Computed values

Within r²SCAN+U shifted to the HSE06 gap, BiFeO3 (space group C2/m) is found to have a threshold energy for direct absorption of 1 per micrometer of 3.53 eV, a computed absorption onset relative to the band gap of 0.21 eV, a threshold energy for direct absorption of 10 per micrometer of 3.72 eV, a direct absorption coefficient at 589 nm of 0.00 per μm and a theoretical maximum power conversion efficiency of a 0.5 μm thick solar cell from direct absorption of 1.2 %. tetragonal Ni2RuRh (space group I-4m2, No. 119) was studied in DFT-r2SCAN, where its compression modulus equals 273 GPa. Y3Rh4In4 (space group Immm) was studied in DFT-r2SCAN, where its spectral width of the hyperbolic regime equals 0.00 eV and its average interband ε₂ between 800 and 2500 nm equals 48. Within r²SCAN+rVV10, monoclinic K2BiNpS4 (space group P2/m, No. 10) is found to have a principal EFG component Vzz at the Bi site of 6.91 ×10²¹ V/m², a quadrupole asymmetry parameter for bismuth of 0.60, a Bi NQCC (absolute value) of 70.5 MHz and a Bi NQR frequency ν_NQR (highest line) of 11.4 MHz. rhombohedral Sr3Ga2(SeO3)6 (space group R-3c, No. 167) was studied in DFT-r2SCAN, where its atomic volume equals 14.9 Å³ per atom. Within DFT-r2SCAN, tetragonal Y2NiCu3Ga4 (space group P-4m2, No. 115) is found to have a per-atom electron population of the occupied Y(4d) states of 2.1, a DOS-weighted average of E − EF over occupied Y 4d states of -2.40 eV, a per-atom electron population of the occupied Ni(3d) states of 8.9, a DOS-weighted average of E − EF over occupied Ni 3d states of -1.78 eV, a per-atom electron population of the occupied Cu(3d) states of 9.7 and a DOS-weighted average of E − EF over occupied Cu 3d states of -3.52 eV. Within r²SCAN+rVV10, orthorhombic AgNbO(SeO3)2 (space group Cmcm, No. 63) is found to have a valence-band density-of-states effective mass of 8.9 m₀, an effective density of states in the valence band at 300 K of 6.7e+20 per cm³ and a splitting of the top two valence bands of 0.00 eV. Within GW (G0W0 from r²SCAN), chalcopyrite ZnSiAs2 (space group I-42d, No. 122) is found to have a computed minimum direct band gap of 1.93 eV, a quasiparticle weight at the valence band maximum of 0.78, a QP renormalization factor Z_CBM of 0.80, a computed electronic band gap Eg with SOC included of 1.87 eV and a computed direct band gap with SOC of 1.87 eV. Measurements on ZnSiAs2 (I-42d) find a smallest direct gap of 2.13 eV (chalcopyrite, 300 K, A transition, pseudodirect material) and a band gap of 1.74 eV (experimental pseudodirect gap quoted from Landolt-Börnstein). Within r²SCAN+rVV10, orthorhombic Na2CaMgBi2 (space group Pmc2_1, No. 26) is found to have a formation energy per atom of -0.70 eV per atom. Within DFT-r2SCAN, Hf7N8 (space group P-1) is found to have an elastic constant C45 of 16.9 GPa, an elastic constant C46 of -6.5 GPa and an elastic constant C56 of 4.9 GPa. monoclinic BaPrTcN4 (space group P2_1/m, No. 11) was studied in DFT-r2SCAN, where its splitting of the top two valence bands equals 0.17 eV. monoclinic CoSnF4 (space group C2, No. 5) was studied in r²SCAN+U, where its computed band-gap energy equals 3.51 eV.